First-principles data

revPBE predicts that SnTiPb₂O₆ [Pmm2, No. 25] (ε_biax = -0.75% in the (100) plane) has a calculated band gap of 1.82 eV.
GW (G0W0@PBE) gives Mo2S3Se [P3m1] (+3.6% uniaxial strain along [11-20], other dimensions held) a calculated band gap of 0.96 eV. In experiments on Mo2S3Se (alloy, P63/mmc), the optical gap is 1.79 eV (1 layer, photoluminescence).
HSEsol gives ordered CoGe₀.₅Si₀.₅ [P2₁, No. 4] a calculated band gap of 0.00 eV.
HSE06@PBE predicts that ZrAl₂SrO₆ [P4/mmm, No. 123] (lattice fixed to that of BaAl₂ZrO₆) has a calculated band gap of 3.58 eV.
PBEsol gives Al₅GaP₆ [Pm, No. 6] a calculated band gap of 1.45 eV.
PBEsol0 gives ordered Si₀.₅Ge₀.₅ [P3m1, No. 156] ((101̄0) in-plane biaxial strain of +2%, no out-of-plane cell relaxation) (remark: doubtful: the k-points may have missed a band edge, or a crossing of bands) a calculated band gap of 1.55 eV. As measured, Si0.5Ge0.5 (alloy, amorphous) has an optical gap of 1.43 eV (film, hydrogenated a-Si,Ge:H, about 50 at.% Ge, magnetron sputtered, Tauc plot).
HSE06@PBE predicts that ordered W₀.₂₅Mo₀.₇₅O₃ [Pm, No. 6] (ε_biax = -0.5% in the (001) plane) has a calculated band gap of 2.83 eV.
AM05 gives NiOs₃Sb₃As₅ [Pm, No. 6] a calculated band gap of 0.00 eV.